Computed values

DD-r2SCANH gives wurtzite CdS (under uniaxial strain of -0.5% in the [1$\bar{1}$00] direction) a computed minimum direct energy gap of 2.533 eV. When unstrained CdS (P63mc) is measured, the band gap is 2.42 eV.
HSE gives MoCu3Te4 (P-43m) a computed band gap E$_g$ of 0.0 eV.
GGA-PBEsol gives Ta$_2$TiVO$_8$ (Cmmm) an average DOS within approximately ±0.4 eV of the Fermi level of 0.451 states/eV per atom, a spin polarization P close to the Fermi level of 61.35 % and a largest on-site spin moment of 1.667 μ_B.
r2SCAN+D3(BJ) gives AuCl$_3$ (P2$_1$/c) (pressure: 2 GPa) a V/N of 23 Å³/atom. Experiment gives AuCl3 (P21/c) at ambient pressure a volume of 26.81 Å³/atom (diffraction).